{"compound": "NbSe3", "space_group": "P21/m", "method": "PBE+D3", "lattice parameter a [Å]": 9.921, "b lattice parameter [Å]": 3.458, "cell parameter along the c axis [Å]": 15.354, "lattice parameter β [°]": 107.93}
{"compound": "double perovskite Sr2CaWO6", "space_group": "P21/c, no. 14", "method": "r²SCAN", "ΔEf [eV atom⁻¹]": -3.1}
{"compound": "AgBiP2Se6", "space_group": "R-3", "method": "rVV10", "ΔEf [eV atom⁻¹]": -0.2}
{"compound": "type-I clathrate Ba4Au3Ge20", "method": "HSE", "lattice parameter a [Å]": 10.849, "observed": "a = 10.797 Å (clathrate type I, 298 K)"}
{"compound": "stibnite (diantimony trisulfide)", "method": "SCAN", "ΔEf [eV atom⁻¹]": -0.3, "observed": "formation enthalpy -36 kcal/mol (298 K)"}
{"compound": "PGO", "space_group": "P3, no. 143", "method": "vdW-DF-cx", "ΔEf [eV atom⁻¹]": -1.5}
{"compound": "bromellite (beryllium monoxide)", "method": "revTPSS", "remark": "without LO-TO splitting", "top zone-centre optical mode [cm-1]": 868, "observed": "highest zone-centre phonon 1097 cm⁻¹ (bromellite, Raman)"}
{"compound": "B1 rubidium fluoride", "method": "RPBE", "static εr": 9, "observed": "static permittivity 6.5 (table mostly at 300 K)"}
{"compound": "spessartine garnet Mn3Al2Si3O12", "method": "r2SCAN+D3", "remark": "D3 may have made this false", "computed direct band gap [eV]": 3.72}
{"compound": "SrHI3O9", "space_group": "P21/c, no. 14", "method": "RPBE", "remark": "it relaxed far from the starting structure", "computed direct band gap [eV]": 3.38}
{"compound": "rutile tin(IV) oxide", "system": "on the r2SCAN structure", "method": "G0W0@r2SCAN", "computed direct band gap [eV]": 3.31, "observed": "band gap 3.7 eV (rutile)"}
{"compound": "orpiment (arsenious sulfide)", "method": "vdW-DF2", "lattice parameter a [Å]": 4.579, "b lattice parameter [Å]": 10.212, "cell parameter along the c axis [Å]": 12.669, "lattice parameter β [°]": 110.81, "observed": "a = 4.263, b = 9.606, c = 12.184 Å (monoclinic alpha (orpiment), 300 K, P21/c setting, synchrotron powder XRD, on the paper's own axes)"}
{"compound": "pyrochlore LHO", "space_group": "Fd-3m, no. 227", "method": "AM05", "atomic volume [Å³/atom]": 14}
{"compound": "uvarovite garnet Ca3Cr2Si3O12", "method": "HSE", "ΔEf [eV atom⁻¹]": -3.0, "observed": "formation enthalpy -6034.6 kJ/mol (uvarovite, 298 K)"}
{"compound": "L12 uranium trialuminide", "method": "rVV10", "remark": "in its own antiferromagnetic order", "net spin moment [Bohr magnetons per atom]": 0.0}
{"compound": "trigonal Se", "space_group": "P3221", "method": "PBE0", "computed direct band gap [eV]": 3.36, "observed": "smallest direct gap 1.95 eV (at an unstated temperature)"}
{"compound": "stannite CZGeSe", "system": "on the r2SCAN structure", "method": "mBJ", "computed bandgap energy [eV]": 0.5, "observed": "Cu2ZnGeSe4 (phase not stated): band gap 1.63 eV (direct)"}
{"compound": "NaSb (sodium antimonide)", "space_group": "P21/c, no. 14", "method": "r²SCAN", "computed direct band gap [eV]": 0.85, "observed": "band gap 0.82 eV"}
{"compound": "B1 lithium chloride", "method": "r²SCAN", "static εr": 12, "observed": "static permittivity 11.86 (290 K)"}
{"compound": "α-anhydrous sodium tetraborate", "method": "HSE", "lattice parameter a [Å]": 6.557, "b lattice parameter [Å]": 8.688, "cell parameter along the c axis [Å]": 10.548, "interaxial angle alpha [°]": 93.25, "lattice parameter β [°]": 94.42, "γ [°]": 90.79}
{"compound": "CePt2", "space_group": "Fd-3m", "method": "revPBE+D3", "net spin moment [Bohr magnetons per atom]": 0.2}
{"compound": "beta-gallium sesquioxide", "method": "r2SCAN+rVV10", "atomic volume [Å³/atom]": 10, "observed": "volume 10.44 Å³/atom (273 K, diffraction)"}
{"compound": "PbFCl-type lanthanum oxide chloride", "method": "HSEsol", "ΔEf [eV atom⁻¹]": -3.4, "observed": "formation enthalpy -243.9 kcal/mol (298 K)"}
{"compound": "wolframite-type magnesium molybdate", "method": "r2SCAN+rVV10", "computed bandgap energy [eV]": 2.9, "observed": "MgMoO4 (C2/m): band gap 4.97 eV (single crystal, optical absorption edge)"}